{"compound": "Pt2Pd5", "space_group": "C2/m", "system": "+1% biaxial strain in the (001) plane", "method": "DFT-PBEsol", "density of states within about 0.2 eV of the Fermi energy [states/eV per atom]": 1.961, "ΔE vs. the undeformed cell [meV atom⁻¹]": 2.117, "mean in-plane stress σ∥ (positive = tensile) [GPa]": 2.321}
{"compound": "Al4BP5", "space_group": "I-4m2", "method": "PET-OMAD-S (machine-learned potential)", "volume per atom [Å³ per atom]": 18}
{"compound": "Ba2Mg6Si2Ge", "space_group": "Imm2", "method": "PET-OMat-S (machine-learned potential)", "Voigt–Reuss–Hill shear modulus [GPa]": 29.77, "Young's modulus E in the Hill approximation [GPa]": 71.49, "ω_max(Γ) of the simulation cell [cm^-1]": 303.1, "configurational energy (Amm2 ordering taken as zero) [meV atom⁻¹]": 0.174, "Poisson's ratio νH in the Hill approximation": 0.201, "longitudinal sound speed in the polycrystalline material [km s⁻¹]": 5.016}
{"compound": "PdPbBr6", "space_group": "R-3m", "system": "in the PdPbCl6 lattice", "method": "hybrid DFT (HSE06)", "calculated Eg [eV]": 0.3}
{"compound": "cubic perovskite PbMoO3", "method": "PBEsol+DMFT", "maximum long-time d-shell magnetic moment in the paramagnetic phase [Bohr magnetons]": 0.568, "largest instantaneous d-shell magnetic moment [Bohr magnetons]": 1.773, "mass enhancement m*/m": 1.556}
{"compound": "HfTi3P2", "space_group": "I4mm", "method": "hybrid DFT (HSE06)", "elastic stiffness c33 [GPa]": 341.4, "elastic stiffness c44 [GPa]": 81.10, "Poisson's ratio νH in the Hill approximation": 0.274, "longitudinal sound speed in the polycrystalline material [km s⁻¹]": 6.416, "isotropic aggregate VS [km s⁻¹]": 3.582, "Debye temperature derived from elastic moduli [K]": 478.6}
{"compound": "stannous selenide", "space_group": "I4/m", "system": "-0.8% (001) biaxial strain", "expt.": "unstrained SnSe (Pnma): smallest direct gap = 1.3 eV (bulk)", "method": "DFT (r2SCAN)", "calculated lowest direct bandgap [eV]": 1.483}
{"compound": "C12H14Ru", "space_group": "P212121", "system": "at 4.5 GPa", "method": "HSE06+D3(BJ)", "remark": "doubtful: the cell isn't fully relaxed; without LO-TO splitting", "ω_max(Γ) [cm^-1]": 3276}
{"compound": "Sr4CaZn", "space_group": "P4/mmm", "system": "-3.6% (001) biaxial strain", "method": "AM05", "volume per atom [Å³ per atom]": 38}
{"compound": "VPt2Ge", "space_group": "I4/mmm", "method": "LDA (VWN)", "remark": "not the ground state", "magnetic moment per atom [μB per atom]": 0.3}
{"compound": "C4H12F4O2Se2Sn2", "space_group": "P-1", "method": "rVV10", "remark": "without LO-TO splitting", "ω_max(Γ) [cm^-1]": 3081}
{"compound": "BaMg2LaFe", "space_group": "Imma", "system": "ordered Imma structure", "method": "PET-OMat-S (machine-learned potential)", "compression modulus [GPa]": 33}
{"compound": "Cs2NbBr4I2", "space_group": "I4/mmm", "method": "DFT (r2SCAN)", "volume per atom [Å³ per atom]": 39}
{"compound": "skippenite (Bi2Se2Te)", "system": "+2.4% [0001] uniaxial strain", "expt.": "unstrained Bi2Se2Te (alloy, R-3m): band gap = 0.25 eV (ARPES at 10-80 K)", "method": "r²SCAN+D3(BJ)", "calculated Eg [eV]": 1.1}
{"compound": "SrCa5Te6", "space_group": "C2/m", "method": "PET-MAD-S 1.6 (machine-learned potential)", "remark": "without LO-TO splitting", "ω_max(Γ) [cm^-1]": 218}
{"compound": "La2Sc4P2S", "space_group": "Cm", "method": "r²SCAN+D3(BJ)", "volume per atom [Å³ per atom]": 23}